DFT results

formula  space group  case  theory  remark  result  experimental value
sapphire (aluminum(III) oxide)  -  (0001) face, film thickness 6.5 Å  WC  -  electron affinity χ 1.96 eV  Al2O3 (phase not stated): electron affinity = 1 eV
AlBN2  P3m1  (11-20) face, film thickness 5.7 Å  DFT (PBE)  -  ionization potential 5.08 eV  -
Mo2SSe3  P3m1  neutral antisite S on the Mo sublattice (next to 3 S and 3 Se), (0001)-oriented, in-plane biaxial strain of -1%, supercell size 24 atoms  PBE+D3(BJ)  -  mean outward relaxation of the nearest neighbours around the defect 0.083 Å; largest displacement of a host atom 0.126 Å  -
2H-carborundum  -  (10-10) face, 10.7-Å-thick slab passivated with hydrogen  DFT-LDA  -  electron affinity χ 2.24 eV  -
AlGaN5Sc3  Cm  neutral Sc vacancy (site 2 of 3), 30-atom supercell, referenced to the pure elements  r2SCAN meta-GGA  -  E_f 9.72 eV  -
MgSr  Cmmm  -  DFT-LDA  -  atomic volume 33.5 A^3/atom  -
AlGa4InN6  Cm  -  DFT (PBEsol)  -  computed widest gap in the density of states around EF 1.727 eV; computed HOMO-LUMO energy gap ΔEHL 1.727 eV  -
NaH  Fm-3m  (001) surface, 12.0 Å film  HSE06@PBE  -  computed min. direct gap 4.875 eV  -
SSeZr  P3m1  two-dimensional (2D) nanosheet, N = 3 layers  DFT-LDA  doubtful  electron affinity χ 5.45 eV  -
Mo2S8TaTi  Pmm2  As substituting for S (next to 1 Mo and 2 Ti), sublattice concentration 1/32  rev-vdW-DF2  -  DOS within ~0.4 eV of EF 0.496 states/eV per atom  -
ClGa2ITe2  P2/m  two-dimensional (2D) nanosheet, N = 3 layers  PBE+D3(BJ)  -  nearest-neighbor distance averaged over all atoms 2.483 Å; out-of-plane distance between the outermost atoms 21.06 Å; mean interlayer spacing ⟨d⟩ 7.738 Å  -
ε-InSe  P-6m2  Pb substituting for In (site 2 of 2), 1 in 16  PBE+D3(BJ)  -  unit cell dimension a 4.064 Å; c-axis length 16.59 Å; mean dopant-site bond length (CN = 4) 2.865 Å; volume change per atom 1.157 %  -
titanium monosilicide  -  (010) thin film, ≈8 Å thick, Ti → Hf substitution at the outermost Ti sites  DFT (PBE)  -  WF 3.57 eV  -
PbF2  Fm-3m  (111) surface, 13.6 Å film  HSE06@PBE  -  electron affinity χ 2.00 eV  -
Mg2Zn  -  (001) film, about 10 Å thick ({0001} on the underlying hexagonal axes), with Ag for the outermost Mg  DFT (PBE)  -  WF 4.32 eV  -
rock-salt muriate of potash  Fm-3m  (001) face, film thickness 9.3 Å  DFT (PBE)  doubtful: it includes the strain energy of another functional's geometry  surface formation energy 0.11 J m-2  surface energy = 0.11 J/m² ((001) face, extrapolated to 0 K, cleavage or contact angle)
alpha-zirconium  P63/mmc  (10-10) face, film thickness 11.0 Å  RPBE  -  WF 3.67 eV  Zr (P63/mmc): work function = 4 eV
MoO8RuSr4  Cmmm  -  DFT (PBE)  -  formation energy referenced to the I4/mmm phases of Sr2RuO4 and Sr2MoO4 -68.66 meV atom⁻¹  -
CrFeCoZn  F-43m  -  DFT (PBEsol)  -  formation energy from the elements 0.26 eV atom⁻¹  -
Ge2IrPt  Pmn21  -  SevenNet-0 (machine-learned potential)  -  GH 27.48 GPa; Young's modulus (Voigt–Reuss–Hill average) 77.39 GPa; Hill-averaged Poisson ratio 0.408; longitudinal wave velocity of the polycrystalline aggregate 3.616 km/s; transverse elastic wave velocity in the polycrystal 1.425 km/s; ΘD (elastic) 189.5 K  -
LiNa3O12Ta4  R32  -  r2SCAN meta-GGA  doubtful  conduction-band effective mass 0.54 m₀  -
Mg2S3SeZn2  P3m1  (11-20) face, film thickness 9.9 Å  r2SCANh  -  electron affinity χ 2.83 eV  -
AgBr2Cu  R3m  -  PET-OMAD-S (machine-learned potential)  -  formation energy from the elements -0.32 eV atom⁻¹  -
AuInPdSn  P3m1  -  PET-MAD-S 1.6 (machine-learned potential)  -  c44 44.29 GPa; Hill-averaged Poisson ratio 0.379  -
bismuth indate  R32  -  HSE06@PBE  -  computed widest gap in the density of states around EF 2.824 eV; computed HOMO-LUMO energy gap ΔEHL 2.824 eV  -
HfS2Se2Zr  Cm  two-dimensional (2D) nanosheet, N = 2 layers  HSE06@PBE  doubtful  electron affinity χ 4.77 eV  -
bismuth antimonide  R3m  (11-20) face, film thickness 4.4 Å  DFT-LDA  -  surface formation energy 0.38 J m-2  -
GeSi3  P21/m  (010) face, 7.8-Å-thick slab passivated with hydrogen  DFT (PBE)  -  computed min. direct gap 1.950 eV  -
HfTaC2  P4/mmm  -  DFT-LDA  -  DOS within ~0.4 eV of EF 0.238 states/eV per atom  -
SSeW  P3m1  neutral antisite S on the Se sublattice (site 4 of 4), periodic cell with 36 atoms  PBE+D3(BJ)  -  computed widest gap in the density of states around EF 0.642 eV; computed HOMO-LUMO energy gap ΔEHL 0.642 eV  SSeW (P3m1): optical gap = 1.9 eV (film, 1 layer, 0 K, photoluminescence)
CoNiGe2  Pmc21  (010) surface, 5.9 Å film  DFT (PBEsol)  -  surface formation energy 2.13 J m-2  -
wurtzite indium mononitride  P63mc  (10-10) face, film thickness 12.3 Å  HSEsol  -  computed min. direct gap 0.871 eV  bulk InN (P63mc): band gap = 0.7 eV (300 K, direct)